* ordered Zr<sub>0.5</sub>Ti<sub>1.5</sub>Ru (P4/mmm, #123), Mg<sub>Ti</sub> (13-fold site), 1 out of 12: MS-B86bl DOS within ~0.4 eV of E<sub>F</sub> 0.716 states/eV per atom
* BaLaNO (R3m, #160): PBEsol+D3 effective mass of electrons 0.72 m_0
* Cu2ZnSnSe4 (I-42m), Re substituting for Sn, 1 in 5: r2SCAN+D3(BJ) substitution energy 2.28 eV
* digallium pentatelluride (Ga<sub>2</sub>Te<sub>5</sub>) (I4/m, #87), Mg<sub>Te</sub> (4-fold site), 1 out of 40: revM11 calculated largest energy gap near the Fermi level 5.524 eV, calculated HOMO-LUMO gap 5.524 eV; vs experiment: Ga2Te5 (I4/m): smallest direct gap = 1.36 eV (film, optical absorption corrected for scattering)
* GaAl5P2As4 (P3m1), neutral Ga-on-Al antisite (site 4 of 5), 48-atom cell, from the pure elements: r2SCAN meta-GGA defect formation energy 0.45 eV
* Rb3K2CuP2 (R-3m): PET-OMat-S (machine-learned potential) V/N 31.9 A^3/atom
* Cs3ClBr2 (P-3m1): DFT (PBEsol) arithmetic mean of the Voigt and Reuss shear moduli 5.96 GPa, E<sub>VRH</sub> 15.53 GPa, second-order elastic constant C<sub>11</sub> 20.81 GPa, second-order elastic constant C<sub>12</sub> 7.71 GPa, second-order elastic constant C<sub>13</sub> 11.04 GPa
* Ag<sub>2</sub>HgSnSe<sub>2</sub>Te<sub>2</sub> (C2, #5), Cu<sub>Ag</sub>, 1 out of 8: TM (remark: doubtful: it includes the strain energy of another functional's geometry) substitution energy -0.11 eV
* KRhSe2 (R3m), Mn substituting for Rh, 14.3% Mn: optB88-vdW calculated largest energy gap near the Fermi level 0.340 eV, calculated HOMO-LUMO gap 0.000 eV
* cobaltite (cobalt sulfarsenide), (010)-oriented surface, t<sub>film</sub> = 11.0 Å: HSEsol calculated band gap E<sub>g</sub> 0.95 eV; vs experiment: bulk CoAsS (cobaltite, Pca21): band gap = 0.75 eV (298 K)
* HfVMn<sub>4</sub> (F-43m, #216): LAK (remark: doubtful) DOS within ~0.4 eV of E<sub>F</sub> 0.889 states/eV per atom, spin polarization around the Fermi energy 2.76 %, largest local spin magnetic moment μ<sub>spin</sub> 2.345 μ_B
* Sc<sub>3</sub>Co<sub>2</sub>Al<sub>4</sub> (P-6, #174): r2SCAN+rVV10 DOS within ~0.4 eV of E<sub>F</sub> 0.480 states/eV per atom, spin polarization around the Fermi energy -5.51 %, largest local spin magnetic moment μ<sub>spin</sub> 0.719 μ_B